Computed values

AlBiO₃ (R-3c)
functional: PBEsol+U
atomic volume: 10.7 Å³ per atom

Zn₂Ni₃Y (P6/mmm)
functional: SevenNet-l3i5 (machine-learned potential)
atomic volume: 14.8 Å³ per atom

PbSrTe₂ (R-3m)
functional: MS1
atomic volume: 36.6 Å³ per atom

CuLaBaS₄ (I4mm)
functional: MACE-MPA-0 (machine-learned potential)
atomic volume: 22.8 Å³ per atom

LuNi2B2C (I4/mmm), +1.5% uniaxial strain along [001]
functional: r2SCAN
atomic volume: 10.5 Å³ per atom

GaIn₆SbAs₆ (R3m)
functional: r²SCAN+D3(BJ)-ATM
atomic volume: 28.2 Å³ per atom

Si₇Sn (I-42m)
functional: r²SCAN0
atomic volume: 21.4 Å³ per atom

ZnHfO3 (R3c)
functional: r²SCAN+D3(BJ)-ATM
atomic volume: 11.5 Å³ per atom

bromine monochloride (Cmcm)
functional: rVV10
atomic volume: 28.5 Å³ per atom

Nb₃Te₂ (I4/mmm), (001) plane strained biaxially by +1%
functional: r²SCAN+D3(BJ)
atomic volume: 22.6 Å³ per atom

GaInNa₂Te₄ (I-42m)
functional: WC
atomic volume: 35.6 Å³ per atom

CaF2 (Fm-3m), -0.75% uniaxial strain along [111]
functional: LDA
atomic volume: 12.6 Å³ per atom
observed: unstrained CaF2 (Fm-3m): volume 13.58 Å³/atom (diffraction)

MgLiRbS₂ (I-4m2)
functional: PET-OMAD-S (machine-learned potential)
atomic volume: 22.7 Å³ per atom

Zn₂HgSe₃ (Cc)
functional: Stillinger-Weber (force field)
atomic volume: 24.4 Å³ per atom

CdAuI₃ (C2/m)
functional: r²SCAN+D3(BJ)
atomic volume: 34.9 Å³ per atom

Cd₄SSe₃ (Pmn2₁)
functional: PBEsol
atomic volume: 27.2 Å³ per atom

InTlBa₂Sb₂ (Cm)
functional: r2SCAN
atomic volume: 38.5 Å³ per atom

Al₂Ag₂MgSr (C2/m)
functional: r2SCAN
atomic volume: 22.5 Å³ per atom

LiSrSi (P6₃/mmc)
functional: PBEsol
atomic volume: 23.9 Å³ per atom

SbP₃O₄F₄ (P1)
functional: vdW-DF3-opt1
atomic volume: 15.5 Å³ per atom

L12-ordered CuAu₃, -4.5% axial strain in the [111] direction
functional: EAM (force field)
atomic volume: 15.2 Å³ per atom
observed: unstrained CuAu3 (Pm-3m): volume 15.58 Å³/atom (diffraction)

Co2Al2Si (P-3m1), +2% uniaxial strain along [0001]
functional: r²SCAN+rVV10
atomic volume: 12.8 Å³ per atom

In2GaAsSb2 (P-4m2)
functional: HISS
atomic volume: 30.1 Å³ per atom

MgCdZnSe3 (Cm)
functional: PBEsol
atomic volume: 25.5 Å³ per atom